Band gap, by material and method

KCo2As2 (I4/mmm). Calculations give 0.00 eV with r2SCAN meta-GGA, 0.00 eV with DFT (PBEsol), 0.00 eV with HSE06 hybrid DFT, 0.00 eV with MS2 and 0.00 eV with DFT-LDA. In the lab it is 0 eV (a metal, no gap).

orthorhombic PdSe2. Calculations give 0.54 eV with DFT (PBE), 0.00 eV with DFT (PBEsol), 0.36 eV with r2SCAN meta-GGA, 0.56 eV with HSE06 hybrid DFT and 0.00 eV with DFT-LDA. Measurements give 0.4 eV (powder, resistivity) and 0.5 eV (layered pentagonal, optical transmission and reflection).

CaSi2 (I41/amd). Calculations give 0.00 eV with DFT (PBE), 0.00 eV with DFT-LDA, 0.00 eV with r2SCAN meta-GGA, 0.00 eV with DFT (PBEsol) and 0.00 eV with HSE06 hybrid DFT. Experiment gives 0 eV (a metal, no gap).

PtSn4 (Ccce). Calculations give 0.00 eV with r2SCAN meta-GGA, 0.00 eV with DFT-LDA, 0.00 eV with DFT (PBEsol), 0.00 eV with HSE06 hybrid DFT and 0.00 eV with LDA (VWN). Experiment gives 0 eV (orthorhombic PtSn4 type, metallic, no gap).

CeRu3Si2 (P6/mmm). Calculations give 0.00 eV with r2SCAN meta-GGA and 0.00 eV with DFT (PBE). Experiment gives 0 eV (a metal, no gap).

vacancy-ordered double perovskite Cs2PdBr6 (Fm-3m). Calculations give 2.35 eV with GW (G0W0 from PBE), 0.37 eV with DFT-LDA, 0.88 eV with r2SCAN meta-GGA, 1.50 eV with HSE06 hybrid DFT and 0.61 eV with DFT (PBEsol). Measurements give 1.6 eV (vacancy-ordered perovskite, direct) and 1.58 eV (single crystal, diffuse reflectance).

CsSc(SeO3)2 (Pnma). Calculations give 6.65 eV with PBE0, 4.21 eV with DFT-LDA, 4.20 eV with DFT (PBE), 4.76 eV with r2SCAN meta-GGA and 4.24 eV with DFT (PBEsol). In the lab it is 5.2 eV (optical gap, 298 K, UV-vis diffuse reflectance).

BaSnS2 (P21/c). Calculations give 1.62 eV with DFT (PBEsol), 1.61 eV with DFT-LDA, 1.62 eV with DFT (PBE), 2.90 eV with PBE0 and 2.33 eV with HSE06 hybrid DFT. Measurements give 2.4 eV (monoclinic).

layered perovskite Ca3Ti2O7. Calculations give 2.90 eV with r2SCAN meta-GGA, 4.77 eV with PBE0, 4.46 eV with GW (G0W0 from r2SCAN), 2.53 eV with DFT (PBEsol) and 2.31 eV with HLE16. Measurements give 3.94 eV (single crystal, 300 K, optical absorption).

Ni3P (I-4). Calculations give 0.00 eV with DFT-LDA, 0.00 eV with DFT (PBE), 0.00 eV with vdW-DF-cx, 0.00 eV with DFT (PBEsol) and 0.00 eV with r2SCAN meta-GGA. Experiment gives 0 eV (a metal, no gap).

ZnI2 (I41/acd). Calculations give 3.27 eV with r2SCAN+rVV10 and 3.87 eV with HSE06 hybrid DFT. Experiment gives 4.75 eV.

Ag2Mo2O7 (P-1). Calculations give 1.97 eV with r2SCAN+rVV10, 1.98 eV with r2SCAN+D3, 3.65 eV with GW (G0W0 from r2SCAN), 1.22 eV with DFT (PBEsol) and 1.36 eV with DFT-LDA. Measurements give 2.63 eV (diffuse reflectance).